[r2SCAN meta-GGA] VPd₂ (No. 71), (010) biaxial strain, ε = +2%: volume = 14.3 Å³ per atom [measured: unstrained VPd2 (Immm): volume 14.18 Å³/atom (diffraction)]
[revTPSS] MoAl₁₂ (No. 204): volume = 16.4 Å³ per atom
[vdW-DF3-opt2] Pb₄Sn₃S₇ (No. 44): computed band gap = 0.00 eV
[DFT (PBEsol)] PtPdTe3Se (P3m1): density of states within about 0.2 eV of the Fermi level = 0.470 states/eV per atom, shear modulus (Hill average) = 32.89 GPa, Young's modulus (Hill average) = 85.34 GPa, elastic constant C11 = 144.1 GPa, elastic constant C12 = 56.97 GPa, elastic constant C13 = 46.58 GPa
[r2SCAN meta-GGA] Ga7P2As4Sb (R3m), at 4 GPa: volume = 21.7 Å³ per atom
[r2SCAN meta-GGA] W₃Pt (No. 223): Poisson's ratio (Hill average) = 0.345, longitudinal speed of sound in a polycrystal = 4.869 km/s, transverse speed of sound in a polycrystal = 2.369 km/s, elastic Debye temperature = 316.1 K
[DFT (PBEsol)] CoGe (No. 191): elastic constant C33 = 358.1 GPa, elastic constant C44 = 95.81 GPa, Poisson's ratio (Hill average) = 0.256, longitudinal speed of sound in a polycrystal = 6.276 km/s, transverse speed of sound in a polycrystal = 3.595 km/s, elastic Debye temperature = 501.2 K [measured: CoGe (P213): Debye temperature 403 K (calorimetric, T^3 term of the low-temperature heat capacity)]
[DFT-LDA] β-Cr₂N, uniaxial strain ∥ [0001]: -0.8%: density of states within about 0.2 eV of the Fermi level = 1.022 states/eV per atom
[HSE06 hybrid DFT] Mg₂GeTe₄ (No. 121), same cell size and shape as Mg₂SiTe₄: computed band gap = 1.72 eV
[DFT (PBEsol)] MnFeNi₄Ga₂ (No. 123), uniaxial ε_[001] = +3%, ε_⊥ = 0: density of states within about 0.2 eV of the Fermi level = 0.703 states/eV per atom, spin polarisation near the Fermi level = -45.12 %, largest spin moment on one atom = 3.241 μB, uniaxial stress, positive in tension = 6.633 GPa
[r2SCAN meta-GGA] VPt₄Si₅ (No. 156), (0001) biaxial strain, ε = +0.8%: density of states within about 0.2 eV of the Fermi level = 0.330 states/eV per atom, energy relative to the unstrained cell = 1.940 meV/atom, mean in-plane stress, positive in tension = 2.462 GPa
[DFT (PBEsol)] HfPdCdAl (No. 216): bulk modulus = 136 GPa